{"formula": "Sr12Ag5In", "sg": "Immm", "xc": "DFT-r2SCAN", "Ag–Ag nearest-neighbor distance [Å]": 2.86, "closest Sr–Ag contact distance [Å]": 3.25, "closest Sr–In contact distance [Å]": 3.65}
{"formula": "monoclinic SrTaO2N", "sg": "Cc, No. 9", "measured": "SrTaO2N (perovskite, I4/mcm): band gap 2.2 eV; SrTaO2N (tetragonal perovskite, I4/mcm): band gap 2.1 eV (powder, diffuse reflectance)", "xc": "DFT-HSE06", "computed direct gap E_g^dir [eV]": 2.33, "computed SOC-corrected band gap [eV]": 2.27, "computed direct band gap with SOC [eV]": 2.27}
{"formula": "trigonal CaIn2Ge2", "sg": "P-3m1, No. 164", "xc": "DFT-r2SCAN", "bulk modulus B_0 [GPa]": 51}
{"formula": "orthorhombic Sc3Ti2Zn3", "sg": "Immm, No. 71", "xc": "DFT-r2SCAN", "max. atomic-sphere spin moment m_s [μB]": 0.65}
{"formula": "tetragonal CaZrO3", "sg": "P4mm, No. 99", "xc": "DFT-r2SCAN", "electron effective mass [m0]": 0.71}
{"formula": "orthorhombic PdPtAgIn", "sg": "Pmmm, No. 47", "xc": "DFT-r2SCAN", "stiffness coefficient c11 [GPa]": 206, "stiffness coefficient c12 [GPa]": 141, "stiffness coefficient c13 [GPa]": 126, "stiffness coefficient c22 [GPa]": 215, "stiffness coefficient c23 [GPa]": 116, "stiffness coefficient c33 [GPa]": 206}
{"formula": "trigonal NaLi2RhH6", "sg": "P-3m1, No. 164", "xc": "DFT-r2SCAN", "Li quadrupolar coupling constant C_Q (absolute value) [MHz]": 0.180, "position of the highest-frequency peak in the lithium NQR spectrum [MHz]": 0.090, "principal EFG component V_zz at the Rh site [×10²¹ V/m²]": 4.67, "asymmetry parameter of the electric field gradient at Rh": 0.00, "principal EFG component V_zz at the H site [×10²¹ V/m²]": 1.03, "asymmetry parameter of the electric field gradient at H": 0.32}
{"formula": "Mg2Pd2In", "sg": "R-3m", "xc": "DFT-r2SCAN", "Re ε_r at 633 nm wavelength": -8.6, "imaginary part of the relative permittivity at 633 nm": 6.4}